Task: estimate the PBEsol result for rhombohedral Sr3In3Sn2GeH3 (R3, rhombohedral).
Answer: hole mass (harmonic mean over directions) 0.140 m_e, shear modulus (Hill average) 29.30 GPa, Young's modulus (Hill average) 71.32 GPa, highest zone-centre vibration of the computed cell 1098 cm⁻¹, energy of mixing from SrInGeH and SrInSnH in the P3m1 structure 1.322 meV/atom and Poisson's ratio (Hill average) 0.217

Task: estimate the BEEF-vdW result for a neutral osmium-site vacancy (6-fold site) in cubic Sc4Os7Ge6 (Im-3m, cubic) (34-atom simulation cell).
Answer: density of states within about 0.4 eV of the Fermi level 0.688 states/eV per atom

Task: estimate the HISS result for the (110) surface of MgLa2Y (P4mm) (10.4 Å film) (remark: doubtful: it includes the strain energy of another functional's geometry).
Answer: surface energy 0.8 J/m2

Task: estimate the SevenNet-l3i5 (machine-learned potential) result for the (1 0 0) facet of tetragonal YRuSn3 (I4mm, tetragonal) (film 9.3 angstroms in thickness) (remark: doubtful: the cells may differ in a second way, such as a distortion that only some of them made, so their differences needn't come from the stated change).
Answer: surface energy 0.4 J/m2

Q: What does MACE-MPA-0 (machine-learned potential) give for a platinum substitutional on gallium in wolframite-type GaTaO4 (substituted fraction x = 1/4)?
A: The substitution energy is 4.3 eV.

Task: estimate the PBEsol result for the (0 1 0) facet of orthorhombic AgCu5 (Cmmm, orthorhombic) (film 16.4 angstroms in thickness).
Answer: calculated band gap 0.0 eV

Q: What does PBEsol give for orthorhombic Ti3SiO8 (Immm, orthorhombic) (remark: doubtful: the cell and its end members may not have kept one structure)?
A: The energy of mixing from TiO2 and SiO2 in the P42/mnm structure is 40.99 meV/atom.

Q: What does r2SCAN give for tetragonal Ta4NiP (P4/mcc, tetragonal)?
A: The lattice constant a is 6.134 Å, the lattice constant c is 4.916 Å, the density is 14.61 g/cm³, the mean distance to the nearest neighbour is 2.550 Å and the shortest distance between two atoms is 2.458 Å.

Task: estimate the LDA result for the (0001) surface of Pd2Se3 (R-3c) (5.5 Å film).
Answer: work function 5.8 eV

Task: estimate the HSE12s result for rhombohedral Na2LiRh3S6 (R-3, rhombohedral).
Answer: volume 17 Å³/atom

Q: What does HSE06 give for a neutral nickel-on-indium antisite defect in tetragonal NiAgIn4 (P4/mmm, tetragonal) (24-atom cell, chemical potentials of the pure elements) (remark: doubtful: it includes the strain energy of another functional's geometry)?
A: The formation energy is 1.2 eV.

Task: estimate the WC result for trigonal Hf3ZrW2Si6C12 (P31m, trigonal) (remark: doubtful: it includes the strain energy of another functional's geometry).
Answer: formation energy 0.0 eV/atom

Q: What does r2SCAN give for a phosphorus substitutional on sulfur in NiAs-type TiS (substituted fraction x = 1/18)?
A: The density of states within about 0.4 eV of the Fermi level is 0.624 states/eV per atom.

Task: estimate the HSE06 result for a neutral nitrogen-site vacancy (next to 1 Mg and 5 Sc) in monoclinic MgSc6HfN8 (C2/m, monoclinic) (48-atom simulation cell).
Answer: calculated widest gap near the Fermi level 0.922 eV and calculated gap between filled and empty levels 0.000 eV

Q: What does r2SCAN give for a phosphorus substitutional on nitrogen in hexagonal Ta5MoN6 (P-6, hexagonal) (doped with 16.7% phosphorus)?
A: The lattice constant a is 5.385 Å, the lattice constant c is 5.902 Å, the mean distance from the doped site to its 5 nearest neighbours is 2.380 Å and the change in volume per atom is 8.790 %.

Q: What does PBEsol give for monoclinic CaVAs2O8 (C2/m, monoclinic) (remark: without LO-TO splitting)?
A: The highest zone-center phonon is 907 cm-1.

Task: estimate the r2SCAN result for a silicon substitutional on gallium (site 1 of 2) in trigonal Ga2AlAs3 (P31m, trigonal) (substituted fraction x = 1/12).
Answer: lattice constant a 6.937 Å, lattice constant c 6.573 Å, mean distance from the doped site to its 4 nearest neighbours 2.398 Å and change in volume per atom 0.100 %

Q: What does PBEsol give for tetragonal Sc2NbSi2 (P4/mbm, tetragonal) (remark: without LO-TO splitting)?
A: The highest zone-center phonon is 405 cm-1.

Task: estimate the MS1 result for the (100) surface of TaPd (P4/nmm) (8.2 Å film).
Answer: density of states within about 0.2 eV of the Fermi level 1.075 states/eV per atom

Task: estimate the PET-OMat-S (machine-learned potential) result for a selenium substitutional on phosphorus in orthorhombic BaPd2PSb (Fmmm, orthorhombic) (substituted fraction x = 1/6).
Answer: substitution energy -0.2 eV

Q: What does MS1 give for a silicon substitutional on gallium (site 3 of 4) in hexagonal Ga4SeS3 (P-6m2, hexagonal) (substituted fraction x = 1/32)?
A: The calculated widest gap near the Fermi level is 1.554 eV and the calculated gap between filled and empty levels is 0.000 eV.

Task: estimate the HSE06 result for the (1 0 0) facet of tetragonal Mg2ScCu (I4/mmm, tetragonal) (film 8.9 angstroms in thickness).
Answer: density of states within about 0.2 eV of the Fermi level 0.599 states/eV per atom

Q: What does HISS+SOC give for a two-dimensional crystal of rhombohedral HfTeHI (R3m, rhombohedral) (number of layers: 2)?
A: The calculated smallest direct gap is 1.355 eV and the hole mass (harmonic mean over directions) is 0.514 m_e.

Q: What does r2SCAN give for tetragonal Nb5Te4 (I4/m, tetragonal)?
A: The volume is 22 Å³/atom.
In experiments on it, the volume is 21.63 Å³/atom (diffraction).